DFT results

compound; space group; system; method; remark; result; experiment
Li6NBi; P-6m2; in the Li6NSb lattice; WC; -; DOS within ~0.2 eV of EF 0.054 states/eV per atom; -
antiperovskite Sc3InN; Pm-3m; -4.5% biaxial strain in the (001) plane; DFT (PBEsol); -; volume per atom 16.1 Å³/atom; unstrained Sc3InN (Pm-3m): volume 17.60 Å³/atom (diffraction)
antifluorite Mg2Ge; Fm-3m; at 1 GPa; DFT (PBE); -; hole effective mass (harmonic mean over directions) 0.111 m_0; Mg2Ge (CaF2 type, Fm-3m) at ambient pressure: hole mass 0.31 m_e (two degenerate upper valence bands, single value)
SnRuSr2O6; P4/mmm; -; MACE-MPA-0 (machine-learned potential); not the ground state; formation energy from the elements -2.09 eV atom⁻¹; -